First-principles data

According to rVV10, ordered TiS0.5Se1.5 [Pm] (-1.5% [100] uniaxial strain) has an electronic DOS in a window of about ±0.2 eV centered on the Fermi energy of 0.283 states/eV per atom, an elastic strain energy of 0.626 meV per atom and an applied uniaxial stress (σ > 0 for tension) of -0.673 GPa. According to v2-sregTM, tetragonal rutile VO2 (+1.5% equibiaxial strain in (110)) has a calculated E_gap of 0.00 eV. Experiment gives unstrained VO2 (monoclinic M1, P21/c) a band gap of 0.6 eV.